Simulation summary

| compound | space group | experimental value | theory | result |
|---|---|---|---|---|
| monoclinic As2O5Zr | No. 15 | - | r²SCAN+rVV10 | theoretical density 4.98 g cm⁻³; energy relative to competing phases 109 meV/atom; atomization energy per atom 5.42 eV/atom |
| tetragonal AuFeSi2 | No. 123 | - | r²SCAN | theoretical density 9.05 g cm⁻³; energy relative to competing phases 128 meV/atom; atomization energy per atom 4.44 eV/atom; total DOS at the Fermi energy 0.27 per eV per atom |
| CrAuAl2 | Pm | - | r²SCAN | theoretical density 8.14 g cm⁻³; energy relative to competing phases 127 meV/atom; atomization energy per atom 3.76 eV/atom; total DOS at the Fermi energy 0.31 per eV per atom |
| orthorhombic AsAuMg | No. 62 | - | r²SCAN+rVV10 | bulk modulus 88 GPa |
| orthorhombic LiMnO4V | No. 62 | LiMnO4V (Cmcm): volume 11.45 Å³/atom (297 K, diffraction) | r²SCAN+U+rVV10 | atomic volume 11.3 Å3/atom |
| triclinic Fe2O3 | No. 2 | Fe2O3 (α, R-3c): ordered moment 4.9 μB (for Fe, 4.2 K); Fe2O3 (γ): saturation magnetisation 0.503 T | r²SCAN+U | largest local moment 3.96 μ_B; spontaneous magnetization 0.53 T; lowest energy among non-FM spin configurations, referenced to FM -275 meV per magnetic atom |
| Rh2SbTe6 | P-3m1 | - | r²SCAN+rVV10 | atomic volume 26.4 Å3/atom |
| orthorhombic FeGaGe | No. 70 | - | r²SCAN | shear modulus of elasticity 57 GPa; Young's modulus E 140 GPa |
| monoclinic O3Ru | No. 4 | - | r²SCAN+rVV10 | largest local moment 0.57 μ_B; spontaneous magnetization 0.00 T; lowest energy among non-FM spin configurations, referenced to FM -78 meV per magnetic atom |
| monoclinic Gd2O5V | No. 11 | - | r²SCAN+U | formation enthalpy -3.38 eV/atom |
| monoclinic InO6SbZr | No. 4 | - | r²SCAN+rVV10 | atomic volume 12.0 Å3/atom |
| Ti3VFe4Sb4 | P-43m | - | r²SCAN | largest local moment 2.03 μ_B; spontaneous magnetization 0.16 T; absolute spin polarisation at the Fermi level 91 % |
| LaV2Cu2 | P3m1 | - | r²SCAN | theoretical density 6.75 g cm⁻³; energy relative to competing phases 110 meV/atom; atomization energy per atom 4.22 eV/atom; total DOS at the Fermi energy 0.59 per eV per atom |
| orthorhombic N6Ti2WZr | No. 25 | - | r²SCAN | theoretical density 7.52 g cm⁻³; atomization energy per atom 6.25 eV/atom; total DOS at the Fermi energy 0.11 per eV per atom |
| monoclinic Ca3NbO5 | No. 14 | - | r²SCAN | formation enthalpy -3.10 eV/atom |
| hexagonal NiPoSbV2 | No. 187 | - | r²SCAN | magnetic moment per atom 0.00 Bohr magnetons per atom |
| FeB2 | P63/mmc | - | r²SCAN | computed bandgap 0.00 eV |
| monoclinic GeO7W2 | No. 4 | - | r²SCAN+U+rVV10 | computed bandgap 1.14 eV |
| orthorhombic AlBaInSi | No. 31 | - | r²SCAN | formation enthalpy -0.43 eV/atom |
| monoclinic Cu4MgO3 | No. 13 | - | r²SCAN | magnetic moment per atom 0.00 Bohr magnetons per atom |
| tetragonal Mg4Na | No. 82 | - | r²SCAN | atomic volume 25.6 Å3/atom |
| cubic C3Co3GeLa4 | No. 223 | - | r²SCAN | shear modulus of elasticity 44 GPa; Young's modulus E 116 GPa |
| tetragonal BeCu2O3 | No. 115 | - | r²SCAN+U | shear modulus of elasticity 42 GPa; Young's modulus E 117 GPa |
| orthorhombic Co4Ir5Ni | No. 38 | - | r²SCAN | largest local moment 2.19 μ_B; spontaneous magnetization 1.08 T; absolute spin polarisation at the Fermi level 35 %; lowest energy among non-FM spin configurations, referenced to FM 81 meV per magnetic atom |